Simulation summary

crystal  symmetry  method  remark  result  lab value
orthorhombic AsKMn3Se2  Immm, #71  r²SCAN+rVV10  -  max. atomic moment 3.99 μ_B; μ_0M_s 0.00 T; FM stabilisation energy against the most favourable competing order -460 meV per magnetic atom  -
orthorhombic BaCaO6Tc2  Pmn21, #31  r2SCAN  -  max. atomic moment 1.49 μ_B; μ_0M_s 0.00 T; FM stabilisation energy against the most favourable competing order -311 meV per magnetic atom  -
cubic Co7Fe16Y6  Fm-3m, #225  r2SCAN  -  max. atomic moment 2.95 μ_B; μ_0M_s 1.34 T; absolute spin polarisation at the Fermi level 46 %; FM stabilisation energy against the most favourable competing order 69 meV per magnetic atom  -
hexagonal C6CoW5  P-62m, #189  r2SCAN  -  max. atomic moment 1.40 μ_B; μ_0M_s 0.00 T; absolute spin polarisation at the Fermi level 0.0 %; FM stabilisation energy against the most favourable competing order -16 meV per magnetic atom  -
perovskite YTiO3  Pnma  PBE  -  max. atomic moment 0.63 μ_B; μ_0M_s 0.20 T; absolute spin polarisation at the Fermi level 100 %; FM stabilisation energy against the most favourable competing order 6 meV per magnetic atom  ordered moment 0.753 μB (for Ti, the component along the 7.6 Å axis, at 2 K, by neutron diffraction, on a powder), saturation moment per atom 0.168 μB (orthorhombic GdFeO3-type perovskite, single crystal, 5 K, SQUID magnetometry)
monoclinic CuHO5SeTl  P21/m, #11  r²SCAN+rVV10  -  max. atomic moment 0.69 μ_B; μ_0M_s 0.00 T; FM stabilisation energy against the most favourable competing order -8 meV per magnetic atom  -
tetragonal FeO6P2  I-42m, #121  r²SCAN+U  -  max. atomic moment 3.38 μ_B; μ_0M_s 0.00 T; FM stabilisation energy against the most favourable competing order -1 meV per magnetic atom  -
Mn3B10  C2/m  PBEsol  the magnetic order is undecided  max. atomic moment 0.48 μ_B; μ_0M_s 0.01 T; absolute spin polarisation at the Fermi level 9 %; FM stabilisation energy against the most favourable competing order 0.0 meV per magnetic atom  -
monoclinic KMn2NaO4  P21/m, #11  r²SCAN+U+rVV10  -  max. atomic moment 3.32 μ_B; μ_0M_s 0.00 T; FM stabilisation energy against the most favourable competing order -64.2 meV per magnetic atom  -
tetragonal KOTe2Ti2  P4/mmm, #123  r2SCAN  -  max. atomic moment 0.66 μ_B; μ_0M_s 0.00 T; absolute spin polarisation at the Fermi level 0.0 %; FM stabilisation energy against the most favourable competing order -43 meV per magnetic atom  -
NiTcO3  R32  r²SCAN+rVV10  -  max. atomic moment 1.59 μ_B; μ_0M_s 0.00 T; FM stabilisation energy against the most favourable competing order -175 meV per magnetic atom  -
triclinic Co2Li3O11P3  P1, #1  r²SCAN+U  the magnetic order is undecided  max. atomic moment 2.59 μ_B; μ_0M_s 0.00 T; FM stabilisation energy against the most favourable competing order 0.0 meV per magnetic atom  -